1. RuVO₄ (Cmmm), fixed RuNbO₄ cell: DFT-PBE calculated energy gap 0.00 eV
2. PbTiO4 (Cmmm): SevenNet-0+D3(BJ) (machine-learned potential) mean atomic volume 12.3 Å3/atom
3. γ-CuTi-type TiAg, P = 6 GPa: DFT-PBEsol lattice constant a 2.828 Å, unit-cell parameter c 7.929 Å, mass density 8.155 g/cm^3, average distance from each atom to its closest neighbor 2.781 Å, shortest Ti–X distance (X in the first shell) 2.734 Å, longest Ti bond length in the first coordination shell 2.849 Å; vs observed: TiAg (P4/nmm) at ambient pressure: a = 2.903 Å
4. ordered MoSe₁.₂₅Te₀.₇₅ (P3m1): HSE06@PBE calculated minimum direct band gap 1.373 eV
5. Ca2ScMnO5 (Ima2): PBE+U ΔE_f -3.05 eV per atom
6. Mg3ZnO4 (R-3m), -1% uniaxial strain along [11-20]: DFT-PBE strain energy 0.800 meV atom⁻¹, longitudinal stress in uniaxial tension (+) or compression (−) -2.625 GPa
7. Co4InTl (P-6m2): PET-OMat-S (machine-learned potential) C44 13.48 GPa
8. RuNi₃GeSi₃ (Pm): DFT-PBEsol ΔE_f -0.52 eV per atom
9. Fe₂Tl (Cmmm): PET-OMat-S (machine-learned potential) (remark: not the ground state) highest Gamma-point phonon wavenumber of the calculated cell 239.8 cm-1
10. PbCaZr₂O₆ (P4/mmm): DFT-PBE (remark: doubtful) average electron effective mass 0.71 m_e
11. CdSb₄ (P2₁/c): DFT (LDA) DOS within ~0.4 eV of E_F 0.241 states/eV per atom
12. Ag (Im3̄m): PBE+D3(BJ) DOS within ~0.2 eV of E_F 0.271 states/eV per atom, average electron speed at the Fermi level 13.97 10⁵ m/s
13. NbSi₃C₂Ge₂ (P3m1): MACE-MPA-0 (machine-learned potential) compression modulus 130 GPa
14. MgSiO3 (Cm), at 2.5 GPa: GLLB-SC calculated energy gap 4.89 eV; vs observed: MgSiO3 (enstatite, Pbca) at ambient pressure: band gap = 8.8 eV (300 K, normal-incidence specular reflectance)
15. LaSb₂ (Cmce), -2.4% equibiaxial strain in (001): DFT-PBE (remark: doubtful) DOS within ~0.4 eV of E_F 0.326 states/eV per atom
16. ordered Cd₀.₅Zn₀.₅S (P6̄m2): MACE-MPA-0 (machine-learned potential) mean atomic volume 22.7 Å3/atom
17. Nb₃AsP₂ (C2), +0.8% equibiaxial strain in (001): DFT-PBEsol mean atomic volume 16.3 Å3/atom
18. MgCdCu4Si2Se8 (Pm), +1% biaxial strain in the (001) plane: DFT-PBEsol longest Cd bond length in the first coordination shell 2.679 Å, out-of-plane strain normal to (001) -0.974 %
19. PtPdSi (P6₃/mmc): DFT-PBE mean atomic volume 14.6 Å3/atom
20. Pb₂SnTiO₆ (I4mm): DFT (r2SCAN) ΔE_f -2.08 eV per atom
21. BaMg2Sb2 (Cmc21): DFT-PBEsol mean atomic volume 30.3 Å3/atom; vs observed: BaMg2Sb2 (P-3m1): volume = 31.92 Å³/atom (diffraction)
22. HfV₃N₄ (R3̄m): PW91 (remark: doubtful: it includes the strain energy of another functional's geometry) ΔE_f -1.35 eV per atom
23. GaAlO₃ (R3̄), uniaxial strain ∥ [0001]: +2.4%, transverse dimensions constant: DFT-PBE average electron effective mass 0.30 m_e
24. NbCu (R-3m): DFT (LDA) DOS within ~0.2 eV of E_F 0.825 states/eV per atom, average electron speed at the Fermi level 5.494 10⁵ m/s
25. Mg₂HgS₂Se (Cm): DFT (LDA) static k value 9.6
26. Cr3BSb (Cmcm): DFT-PBE mean atomic volume 13.3 Å3/atom
27. ScNbO4 (P-4m2): DFT-PBE calculated minimum direct band gap 2.214 eV; vs observed: ScNbO4 (monoclinic wolframite-type, P2/c): band gap = 4.8 eV (powder, UV-vis diffuse reflectance)
28. GaBN2 (P-4m2): PET-OMAD-S (machine-learned potential) compression modulus 257 GPa
29. Nb₃VCN₃ (Pmm2), +2% [010] uniaxial strain: DFT-PBE DOS within ~0.2 eV of E_F 0.571 states/eV per atom, strain energy 6.794 meV atom⁻¹, longitudinal stress in uniaxial tension (+) or compression (−) 10.51 GPa
30. Ba₂CdSnH₈ (P4mm): r2SCAN+D3(BJ) DOS within ~0.4 eV of E_F 0.063 states/eV per atom
31. Ta₃VB₄ (Pm): DFT-PBE DOS within ~0.2 eV of E_F 0.237 states/eV per atom
32. CsRbZrF₆ (P3̄m1): HSE06@PBE calculated minimum direct band gap 9.553 eV